Computed values

ordered Mg0.5Zn0.5O [No. 164] (uniaxial [11-20] strain of -1.2%) was studied in r²SCAN+D3(BJ)-ATM, where its volume per atom equals 9 A^3/atom.

FeCoNi [P2/m] (+0.8% uniaxial strain along [001]) was studied in DFT-PBE, where its volume per atom equals 11 A^3/atom.

BiSb3Te6 [No. 160] was studied in PBE+D3, where its volume per atom equals 33 A^3/atom.

BaPbGe2O6 [No. 123] was studied in DFT-PBE (remark: doubtful), where its DOS near EF (about ±0.2 eV) equals 0.032 states/eV per atom.

PtIrAl [No. 156] was studied in DFT-PBE, where its DOS near EF (about ±0.2 eV) equals 0.373 states/eV per atom, its ⟨vF⟩ equals 7.019 10⁵ m/s, its direction-averaged Drude plasma frequency equals 5.984 eV, its basal-plane Drude plasma energy ħω_p equals 7.004 eV, its Drude plasma energy ħω_p along the c axis equals 3.050 eV and its direction-averaged ρλ equals 10.37 10⁻¹⁶ Ω m².

ordered ZnSe0.5Te0.5 [No. 160] (uniaxial [0001] strain of +3%) was studied in DFT-r2SCAN, where its cell parameter a equals 4.141 Å, its lattice parameter c equals 21.01 Å, its density ρ equals 5.388 g cm⁻³, its mean nearest-neighbour distance equals 2.523 Å, its distance from selenium to the closest atom in its first coordination shell equals 2.483 Å and its maximum distance from Se to its first-shell neighbors equals 2.522 Å.

Within rVV10, Ga2AlBN4 [Cm] (at 4.5 GPa) is found to have a volume per atom of 12 A^3/atom.

Ag2CuSn [No. 119] was studied in rVV10, where its volume per atom equals 18 A^3/atom.

Within SCAN, HfTa2N3 [No. 10] (remark: doubtful: it includes the strain energy of another functional's geometry) is found to have an E_f of -1.3 eV/atom.

CdSb (cadmium antimonide) [No. 61] was studied in PET-OMat-S (machine-learned potential), where its volume per atom equals 30 A^3/atom. In experiments on CdSb (Pbca), the volume is 28.46 Å³/atom (diffraction).

Within DFT-PBEsol, NiAs-type MgSe [P63/mmc] is found to have a lowest zone-centre optic mode frequency (negative when imaginary) of 125.8 cm⁻¹, an orientationally averaged electronic relative permittivity εr,∞ of 6.710, a static refractive index n(0) averaged over directions of 2.591 and a linear birefringence (e-ray index minus o-ray index) of 0.000. As measured, MgSe (rock salt, Fm-3m) has a refractive index of 2.44 (at 589 nm). As measured, MgSe (rock-salt, Fm-3m) has an electronic permittivity of 5.95.

HfZr2TaO8 [No. 115] ((100) plane strained biaxially by -3%) was studied in PET-OMAD-S (machine-learned potential), where its volume per atom equals 10 A^3/atom.